Within r2SCAN, a S atom occupying a Bi lattice site in Ba2ZnBi2 (space group C2/c, #15) (substitution level 1/12) is found to have an a of 10.26 Å, a b-axis lattice constant of 14.35 Å, a cell length c of 7.137 Å and a ΔV/V (per-atom volumes) of -1.876 %. A C atom occupying a N lattice site (next to 6 Mo) in TiMoAlN (space group P-3m1, #164) (substitution level 1/8) was studied in HSE06, where its DOS near EF (about ±0.4 eV) equals 0.401 states/eV per atom. Within BLYP, a (010)-oriented surface of La3In2Ga2 (space group C2/m, #12) (10.4 Å thick film) is found to have a DOS near EF (about ±0.2 eV) of 1.008 states/eV per atom. Within HSE06, Ti3Pt2NiSi3 (space group Imm2, #44) is found to have a theoretical energy band gap of 1.24 eV. A (001) film of Ir2NiGe4 (about 11 Å thick (on the ordered crystal's own axes), with Ru for the outermost Ir) was studied in PBEsol, where its DOS near EF (about ±0.2 eV) equals 0.618 states/eV per atom. Within PET-OMAD-S (machine-learned potential), a (11-20)-oriented surface of GaAl2N2P (space group P3m1, #156) (8.3 Å thick film) is found to have a surface energy γ of 0.88 J/m^2. The (100) surface of TlFeS2 (space group C2/m) (15.1 Å film) was studied in r2SCAN (remark: not the ground state; doubtful), where its average nearest-neighbor distance ⟨dNN⟩ equals 2.328 Å, its film thickness t from the outermost nuclear positions equals 13.92 Å and its min. internuclear distance equals 2.099 Å. Within LDA, a (100)-oriented surface of TiV5 (space group Cmmm, #65) (8.6 Å thick film) is found to have a work function φ of 4.91 eV. Cl substituting for F (5-fold site) in Rb2CuF5 (space group P4/mmm) (1 in 20) was studied in HSE06, where its a equals 6.165 Å, its cell length c equals 4.108 Å, its average nearest-neighbor distance at the doped site equals 2.353 Å and its ΔV/V (per-atom volumes) equals 3.046 %. A neutral Al vacancy (site 3 of 3) in GaAlAs2 (space group P3m1) (36-atom cell) was studied in r2SCAN (remark: doubtful), where its theoretical max. energy gap near EF equals 0.805 eV. A neutral K vacancy in KInTe2 (space group I4/mcm, #140) (32-atom host supercell, chemical potentials taken from the elemental phases) was studied in PBEsol, where its formation enthalpy equals 2.77 eV. Within r2SCAN, a Pb atom occupying a Pt lattice site in Pt3Bi2Se2 (space group I213, #199) (substitution level 1/12) is found to have a DOS near EF (about ±0.4 eV) of 0.305 states/eV per atom. Within r2SCAN, a neutral Rh vacancy (4-fold site) in AgRh5Se8 (space group I-4m2, #119) (calculated in a cell of 28 atoms) is found to have a DOS near EF (about ±0.4 eV) of 0.542 states/eV per atom. ordered Hf0.75Zr0.25C (space group P4/mmm, #123) was studied in r2SCAN, where its a equals 3.294 Å, its cell length c equals 9.318 Å, its mass density equals 11.08 g/cm3, its average nearest-neighbor distance ⟨dNN⟩ equals 2.318 Å and its min. internuclear distance equals 2.311 Å. Zr2TaNbSe4Te4 (space group C2/m, #12) was studied in rVV10, where its DOS near EF (about ±0.4 eV) equals 0.446 states/eV per atom and its excess enthalpy over a mechanical mixture of P-3m1 ZrTaSe2Te2 and P-3m1 ZrNbSe2Te2 equals -0.781 meV atom⁻¹. Within r2SCAN, the (11-20) surface of ZnSn2Bi (space group R3m) (4.4 Å film) is found to have a theoretical energy band gap of 0.00 eV. Within PBEsol, a sheet of HfMo2O8 is found to have a conduction band minimum below the vacuum level of 5.40 eV. Within r2SCAN+D3(BJ), a P atom occupying a Se lattice site (6-fold site) in Bi8Se3 (space group C2/m, #12) (substitution level 1/9) (remark: doubtful) is found to have a substitution energy E_sub of 0.97 eV. A neutral Zn-on-Ga antisite defect in ordered Mg0.75Zn0.25Ga (space group P-1, #2) (calculated in a cell of 32 atoms) was studied in r2SCAN-L, where its DOS near EF (about ±0.4 eV) equals 0.342 states/eV per atom. Within PBEsol, a (100)-oriented surface of PdGeBi (space group C2/m, #12) (13.1 Å thick film) is found to have a theoretical energy band gap of 0.00 eV. Within vdW-DF, a neutral Ca vacancy (site 1 of 2) in Ca3Pt4Ga4 (space group I-42m) (33-atom cell) is found to have a DOS near EF (about ±0.4 eV) of 0.393 states/eV per atom. Within LDA, a (0001)-oriented surface of Mo3InS3 (space group P63/m, #176) (11.1 Å thick film) (remark: doubtful: it includes the strain energy of another functional's geometry) is found to have a surface energy γ of 1.16 J/m^2. BaHCl2 (space group P2/m, #10) was studied in PBEsol, where its V/N equals 23.8 Å^3/atom. Within PET-OMat-S (machine-learned potential), a Fe atom occupying a Zr lattice site (site 1 of 4) in Zr5Te6 (space group P-3m1, #164) (substitution level 1/15) is found to have a substitution energy E_sub of 2.99 eV. Within optPBE-vdW, a Sb atom occupying a Ge lattice site in YRu2Ge2 (space group I4/mmm, #139) (substitution level 1/10) (remark: doubtful: it includes the strain energy of another functional's geometry) is found to have a substitution energy E_sub of 0.68 eV. A (101)-oriented surface of BaCo2Si2 (space group I4/mmm, #139) (11.1 Å thick film) was studied in v2-sregTM, where its DOS near EF (about ±0.2 eV) equals 0.475 states/eV per atom. Within MACE-MPA-0 (machine-learned potential), Sr3Ag3Zn7Ga (space group P1, #1) (near configuration) is found to have a pair association energy (negative favors association) of 0.084 eV. Within PBE0, PtS (space group P42/mmc) (under +1.5% of biaxial strain in the (001) plane) is found to have a theoretical max. energy gap near EF of 2.428 eV and a theoretical gap between the highest occupied and lowest unoccupied levels of 2.428 eV. When unstrained PtS (P42/mmc) is measured, the optical gap is 1.4 eV (at an unstated temperature, by diffuse reflectance). Within r2SCAN, an Al atom occupying a Zn lattice site in ZnSnSi2O7 (space group C2/c, #15) (substitution level 1/4) is found to have a M_tot per cell of 1 μ_B and a maximum site-projected spin moment of 0.216 μ_B. PbCdSn2Se4 (space group Cccm, #66) was studied in r2SCAN, where its V/N equals 26.8 Å^3/atom. A Pt atom occupying a Sb lattice site (3-fold site) in stibnite Sb2S3 (substitution level 1/16) was studied in r2SCAN+rVV10, where its substitution energy E_sub equals 1.07 eV. The (001) surface of Pb4CdS5 (space group Immm) (10.3 Å film) was studied in HSE06, where its theoretical min. direct gap equals 0.782 eV.